Simulation summary

Crystal; Space group; Case; Theory; Computed band gap [eV]; experiment
palladium (Pd); -; (111) in-plane biaxial strain of +0.75%; HISS; 0.00; unstrained Pd (Fm-3m): band gap 0 eV (a metal, no gap)
tetragonal Zn2MgO3; I4/mmm; (001) in-plane biaxial strain of +2.25%; DFT-r2SCAN; 2.16; Zn2MgO3 (alloy, P63mc): band gap 3.99 eV (film, optical transmission)
trigonal CdZnSe2; P3m1; (1,1) superlattice; DFT-HSE06; 1.76; CdZnSe2 (alloy, F-43m): band gap 2.1 eV (experimental value quoted from Adachi's 2009 compilation)
rhombohedral cadmium carbodiimide (CdCN2); R-3m; (11-20)-plane biaxial strain: +3%, cell clamped out of plane; DFT-r2SCAN; 2.53; -
tetragonal Ru2TaZr; P4/mmm; -; SCAN+rVV10; 0.00; -
trigonal Al3P2As; P3m1; (0001)-plane biaxial strain: +2.25%, cell clamped out of plane; LDA+SOC; 1.31; -
rhombohedral AuScO2; R-3m; (0001)-plane biaxial strain: +3%, cell clamped out of plane; AM05; 1.93; -
hexagonal Sr2Zn2GeSn; P-6m2; -; v2-sregTM; 0.00; -
orthorhombic AlTaB; Cmcm; -; DFT-HSE06; 0.00; -
Mg2CdSnTe4; P2/m; -; DFT-HSE06; 0.00; -
tetragonal TiCdLiNaO4; I-4; -; DFT (LDA); 2.77; -
monoclinic Hf3Sr2O8; C2/m; pressure: 4.5 GPa; GW (G₀W₀@HSE06); 6.76; -
cubic tetracobalt nitride (Co4N); Pm-3m; -; HSEsol; 0.00; -
TiV2Mo9; Immm; -; vdW-DF3-opt2; 0.00; -
In2Al5As4Bi3; R3m; on the lattice of In2Al5As4Sb3; DFT-r2SCAN; 0.00; -
ScCuS2; R-3m; -; DFT-HSE06; 2.40; ScCuS2 (P3m1): band gap 2.05 eV (powder, diffuse reflection spectroscopy)
K2PtH4; I4/mmm; -; DD-PBE0; 5.21; -
orthorhombic Cd6PtPdSr2; Amm2; -; DFT-HSE06; 0.00; -
L10 CoPt; P4/mmm; -; PBEsol+DMFT; 0.00; CoPt (phase not stated): band gap 0 eV (metallic, no gap)
orthorhombic magnesium orthostannate (Mg2SnO4); Pbam; -; DFT-HSE06; 4.70; -
Hf2NS; P63/mmc; -; DFT-HSE06; 0.00; -
WRuRhPt; Pmmm; -; DFT-HSE06; 0.00; -
hexagonal AlAg3; P63/mmc; -; DFT (LDA); 0.00; -
cubic Cu7Ge; Fm-3m; -; HSE12s; 0.00; -